Simulation summary

According to MACE-MPA-0 (machine-learned potential), NiFe<sub>2</sub>Mn in #166 has a formation energy per atom of 0.05 eV/atom.

According to LDA, Ba3SnTe4 in Pm-3m (remark: doubtful) has a direction-averaged optical dielectric constant of 10.26 and a direction-averaged n(0) of 3.204.

At the EAM (force field) level, Ni<sub>3</sub>Ti<sub>2</sub> in #12 (at the lattice parameters of Ti<sub>2</sub>Au<sub>3</sub>) shows a lowest zone-centre optic mode frequency (negative when imaginary) of 62.83 cm⁻¹.

At the PET-MAD-S 1.6 (machine-learned potential) level, ordered Cd<sub>0.5</sub>Zn<sub>0.5</sub>S in #31 shows a mean κ<sub>lat</sub> (T = 300 K) of 8.205 W/(m·K) and an isotopically pure lattice thermal conductivity κ<sub>pure</sub> at room temperature, averaged over x, y and z of 8.576 W/(m·K).

According to rVV10, W2Mo2S7Se in P3m1 (-1.5% biaxial strain in the (0001) plane) has a strain energy E<sub>s</sub> of 7.008 meV/atom and a direction-averaged in-plane stress σ<sub>ip</sub> (positive for tension) of -4.056 GPa.

At the r²SCAN level, RuMo<sub>3</sub> in #123 shows an electronic density of states near the Fermi level (within about 0.2 eV) of 1.143 states/eV per atom and a Fermi-surface average of v<sub>F</sub> of 3.643 10⁵ m/s.

According to r2SCAN+D3(BJ)-ATM, La<sub>2</sub>Pd<sub>2</sub>PBiO<sub>2</sub> in #99 (under an applied pressure of 5 GPa) has an atomic volume of 18.5 A^3/atom.

According to PET-OMat-S (machine-learned potential), SnRuLu in #129 has a formation energy per atom of -0.54 eV/atom.

According to PET-MAD-S 1.6+D3(BJ) (machine-learned potential), IF<sub>3</sub> in #36 (under an applied pressure of 2 GPa) (remark: doubtful: it relaxed to a cell whose proportions differ from the given one's by over 8%) has an atomic volume of 15.6 A^3/atom.

At the PBEsol level, RhTiSc in #129 shows a formation energy per atom of -0.59 eV/atom.

At the PBEsol level, wurtzite GaN shows a lowest zone-centre optic mode frequency (negative when imaginary) of 136.4 cm⁻¹, a mean κ<sub>lat</sub> (T = 300 K) of 224.4 W/(m·K), a 300 K lattice thermal conductivity (LTC) transverse to the c axis of 225.7 W/(m·K), a lattice thermal conductivity κ<sub>L</sub> along c at room temperature of 222.0 W/(m·K) and an isotopically pure lattice thermal conductivity κ<sub>pure</sub> at room temperature, averaged over x, y and z of 303.8 W/(m·K). When it is measured, the thermal conductivity is 2.3 W/(cm K) (wurtzite, 298 K), the thermal conductivity is 2 W/(cm K) (single crystal, 1e+18 carriers per cm³, in the basal plane, 298 K, n-type, laser flash) and the thermal conductivity is 200 W/(m K) (along c).

According to HSE06, Cs<sub>2</sub>AsF<sub>5</sub> in #107 has an atomic volume of 23.7 A^3/atom.

At the vdW-DF2 level, RuSrTeO<sub>6</sub> in #149 shows a largest local magnetic moment (spin contribution) of 1.498 μB.

According to r2SCAN+D3(BJ), Hf2TiSe4Te2 in C2/m (remark: without LO-TO splitting) has a top zone-centre optical mode of 265 cm⁻¹.

At the GFN1-xTB (tight binding) level, clausthalite (PbSe) ([110], [001] shear strain component = +6.75%) (remark: without LO-TO splitting) shows a top zone-centre optical mode of 29 cm⁻¹. When unstrained PbSe (NaCl type, Fm-3m) is measured, the zone-centre TO phonon is 44 cm⁻¹ (77 K).

At the RPA@r2SCAN level, IrMoV<sub>2</sub> in #123 shows a formation energy per atom of -0.36 eV/atom.

At the PBEsol level, InAuSe<sub>2</sub> in #5 (remark: without LO-TO splitting) shows a top zone-centre optical mode of 218 cm⁻¹.

According to PBEsol, ScYSrTe<sub>4</sub> in #10 (+1.6% biaxial strain parallel to (001)) has a calculated band-gap energy of 0.53 eV.

According to SG4, InGa3Sb3As in Pm has a highest Γ-point phonon frequency of the simulation cell of 246.8 cm⁻¹ and an energy relative to the composition-weighted average of InGa<sub>3</sub>Sb<sub>4</sub> and InGa<sub>3</sub>As<sub>4</sub> in their Pm forms of -3.251 meV/atom.

According to DD-r2SCANH, BaPtSO6 in P312 has a calculated band-gap energy of 4.67 eV.

At the r²SCAN level, BiSnInPd<sub>3</sub> in #146 shows an electronic density of states near the Fermi level (within about 0.2 eV) of 0.366 states/eV per atom.

At the SevenNet-l3i5 (machine-learned potential) level, Sn<sub>2</sub>Ni<sub>5</sub>Pt in #139 shows a lowest zone-centre optic mode frequency (negative when imaginary) of 53.24 cm⁻¹.

According to HSE06, AlB2-type CaSi2 in P6/mmm (remark: without LO-TO splitting) has a top zone-centre optical mode of 449 cm⁻¹. When CaSi2 (layered Zintl phase, R-3m) is measured, the highest zone-centre phonon is 415 cm⁻¹ (powder, Raman spectroscopy).

At the optPBE-vdW level, ferroelectric LiNbO3 in R3c (+2.4% uniaxial strain along [0001]) shows an atomic volume of 11.0 A^3/atom. Measurements on unstrained LiNbO3 (R3c) find a volume of 10.63 Å³/atom (293 K, diffraction).

According to PET-OMat-S (machine-learned potential), Al<sub>2</sub>PtBa in #166 (remark: without LO-TO splitting) has a top zone-centre optical mode of 338 cm⁻¹.

At the r²SCAN level, PdPtLa<sub>2</sub>P<sub>2</sub> in #187 (+1% biaxial strain parallel to (0001)) shows a lowest zone-centre optic mode frequency (negative when imaginary) of 66.08 cm⁻¹.

According to HSE06+D3(BJ), BSF in #156 (at the lattice parameters of BSeF) has a calculated min. direct gap of 5.354 eV.

At the LMBJ level, Ca<sub>2</sub>SrO<sub>3</sub> in #71 shows an effective mass of electrons of 0.80 m_0.

At the HSE06+BSE level, CsC<sub>2</sub>O<sub>2</sub> in #12 (uniaxially strained by +1.2% along [010]) shows a ground-state direct-exciton binding energy of 2.934 eV.

At the LDA level, NbB<sub>2</sub> in #166 shows a formation energy per atom of -0.27 eV/atom. In the lab, NbB2 (P6/mmm) shows a formation enthalpy of -251 kJ/mol (298 K).

According to SevenNet-l3i5 (machine-learned potential), LiAg4H5 in I4/m (on the lattice of LiAg4F5) (remark: doubtful; without LO-TO splitting) has a top zone-centre optical mode of 1114 cm⁻¹.

According to r²SCAN, CaLa2Te3 in P-3m1 has a lowest zone-centre optic mode frequency (negative when imaginary) of 71.58 cm⁻¹.